{"formula": "gallium-I", "case": "+2% uniaxial strain along [010]", "observed": "unstrained Ga (Cmce): volume = 19.47 Å³/atom (diffraction)", "xc": "DFT-r2SCAN", "average volume per atom [Å^3/atom]": 19.6}
{"formula": "SiO2", "sg": "C2/c", "observed": "volume = 17.22 Å³/atom (diffraction)", "xc": "DFT-PBE", "average volume per atom [Å^3/atom]": 15.6}
{"formula": "CdPbSe2", "sg": "R-3m, #166", "case": "at 1 GPa", "xc": "DFT-PBEsol", "average volume per atom [Å^3/atom]": 24.9}
{"formula": "TaBiSr2O6", "sg": "R-3, #148", "xc": "PET-OMAD-S+D3(BJ) (machine-learned potential)", "average volume per atom [Å^3/atom]": 14.3}
{"formula": "Zr2CaBaO6", "sg": "P4/mmm, #123", "case": "at 2.5 GPa", "xc": "PET-MAD-S 1.6 (machine-learned potential)", "average volume per atom [Å^3/atom]": 14.1}
{"formula": "NaKTe", "sg": "Pnma, #62", "observed": "volume = 33.78 Å³/atom (diffraction)", "xc": "WC", "average volume per atom [Å^3/atom]": 33.3}
{"formula": "NiFeB2", "sg": "Amm2, #38", "case": "-1.2% biaxial strain in the (001) plane", "xc": "MACE-MPA-0 (machine-learned potential)", "average volume per atom [Å^3/atom]": 7.7}
{"formula": "Sr2RuPbO6", "sg": "P4/mmm", "xc": "DFT-PBE", "average volume per atom [Å^3/atom]": 14.5}
{"formula": "Ta3SiC4", "sg": "P-43m, #215", "case": "+1% uniaxial strain along [001]", "xc": "CHGNet 0.3.0 (machine-learned potential)", "average volume per atom [Å^3/atom]": 13.3}
{"formula": "Sr2LuIn", "sg": "Fm-3m", "xc": "DFT-PBEsol", "average volume per atom [Å^3/atom]": 33.8}
{"formula": "PtHfSe4", "sg": "P2/m, #10", "xc": "rev-vdW-DF2", "average volume per atom [Å^3/atom]": 23.7}
{"formula": "Cu5Gd", "sg": "P6/mmm, #191", "observed": "volume = 14.93 Å³/atom (diffraction)", "xc": "SevenNet-0 (machine-learned potential)", "average volume per atom [Å^3/atom]": 15.1}
{"formula": "rutile vanadium dioxide", "sg": "P4_2/mnm, #136", "case": "at 10 GPa", "observed": "VO2 (P42/mnm) at ambient pressure: volume = 9.77 Å³/atom (diffraction)", "xc": "PET-OMAD-S (machine-learned potential)", "average volume per atom [Å^3/atom]": 9.1}
{"formula": "Au2Ge2Te5", "sg": "P-3m1, #164", "xc": "DFT-PBE", "average volume per atom [Å^3/atom]": 26.1}
{"formula": "marcasite-type ruthenium ditelluride", "case": "+2.4% uniaxial strain along [100]", "observed": "unstrained RuTe2 (Pnnm): volume = 22.66 Å³/atom (diffraction)", "xc": "PBE+rVV10L", "average volume per atom [Å^3/atom]": 23.4}
{"formula": "Mg2HfTiO6", "sg": "Fm-3m", "xc": "DFT-PBEsol", "average volume per atom [Å^3/atom]": 12.2}
{"formula": "Ni2Sr2Si3", "sg": "Cmcm, #63", "xc": "DFT-PBE", "average volume per atom [Å^3/atom]": 19.1}
{"formula": "Al7Co4Ir", "sg": "Pmmm, #47", "xc": "SevenNet-l3i5 (machine-learned potential)", "average volume per atom [Å^3/atom]": 14.9}
{"formula": "GaAu2", "sg": "I4/mmm, #139", "observed": "GaAu2 (Cmc21): volume = 16.81 Å³/atom (diffraction)", "xc": "DFT-r2SCAN", "average volume per atom [Å^3/atom]": 17.1}
{"formula": "4H-germanium", "case": "-1.5% biaxial strain in the (0001) plane", "observed": "unstrained Ge (Fd-3m): volume = 22.64 Å³/atom (298 K, diffraction)", "xc": "GFN1-xTB (tight binding)", "average volume per atom [Å^3/atom]": 23.9}
{"formula": "ordered CdSe0.2Te0.8", "sg": "I4/mmm, #139", "case": "at 4 GPa", "xc": "DFT-r2SCAN", "average volume per atom [Å^3/atom]": 25.6}
{"formula": "InAlN2", "sg": "Pna21", "case": "-1% uniaxial strain along [010]", "xc": "DFT-PBE", "average volume per atom [Å^3/atom]": 13.0}
{"formula": "ZnMg2O3", "sg": "P-3m1, #164", "case": "+0.5% biaxial strain in the (11-20) plane", "xc": "optB88-vdW", "average volume per atom [Å^3/atom]": 9.9}
{"formula": "PbHgTe2", "sg": "R3m", "xc": "SevenNet-0+D3(BJ) (machine-learned potential)", "remark": "doubtful: it relaxed to a cell whose proportions differ from the given one's by over 8%", "average volume per atom [Å^3/atom]": 37.6}